Simulation summary

Calculations on alpha-SnSe (space group Pnma) with rVV10 yield a calculated band-gap energy of 0.57 eV. Measurements on it find a band gap of 0.86 eV (α).

Calculations on Ba3Au2Zn2As4 (space group No. 164) (-1.5% uniaxial deformation along [1-100]) with HSE06 yield a calculated band-gap energy of 0.15 eV.

Calculations on CaCdOTe (space group No. 186) with r2SCAN yield a formation enthalpy of -1.61 eV atom⁻¹.

With r2SCAN, we obtain for chalcopyrite CdGeAs2 (space group I-42d) (-1.5% uniaxial strain along [110]) (remark: without LO-TO splitting) a highest Γ-point phonon frequency of 265 cm-1. Experimentally, CdGeAs2 (I-42d) has a highest zone-centre phonon of 274 cm⁻¹ (at room temperature, by Raman scattering, on a slice of an ingot).

With MACE-MPA-0 (machine-learned potential), we obtain for ordered HgS0.25Se0.75 (space group No. 160) a mean atomic volume of 30.1 Å^3/atom.

With HSE06+BSE, we obtain for cubic calcium metagermanate perovskite a BSE refractive index at 589 nm of 2.006.

Calculations on TaRu4Al3 (space group No. 123) with PET-OMat-S (machine-learned potential) yield a frequency of the lowest Γ-point optical mode (negative values denote imaginary frequencies) of 124.0 cm-1.

Calculations on Sc2Se3 (space group R-3c) with HSE06 (remark: without LO-TO splitting) yield a highest Γ-point phonon frequency of 298 cm-1.

With HSE06, we obtain for scandium orthovanadate (space group No. 13) (pressure: 12 GPa) a calculated band-gap energy of 3.36 eV. In experiments on ScVO4 (I41/amd) at ambient pressure, the optical gap is 3.49 eV (77 K, lowest band of the luminescence excitation spectrum).

With r²SCAN+rVV10, we obtain for FeNi3S4 (space group No. 215) (remark: doubtful) a mean atomic volume of 16.7 Å^3/atom.

With PET-OMAD-S+D3(BJ) (machine-learned potential), we obtain for BeHg2Zn2Se5 (space group No. 119) (-1.2% uniaxial deformation along [100]) (remark: without LO-TO splitting) a highest Γ-point phonon frequency of 491 cm-1.

With HSE06, we obtain for LaCu2HgSi (space group No. 107) (using the LaZn2HgSi cell parameters) a N(E) within ~0.2 eV of EF of 0.394 states/eV per atom.

Calculations on SrPbSb2O4Cl2 (space group No. 38) with HSE06 yield a mean atomic volume of 19.0 Å^3/atom.

With r2SCAN, we obtain for ordered Ba0.5Sr0.5S0.5Te0.5 (space group No. 160) an electron band mass of 0.41 m_0.

With HSE06, we obtain for SrGeN2 (space group No. 122) a formation enthalpy of -0.57 eV atom⁻¹.

With MACE-MPA-0 (machine-learned potential), we obtain for Y2InTaO7 (space group No. 40) (remark: without LO-TO splitting) a highest Γ-point phonon frequency of 861 cm-1.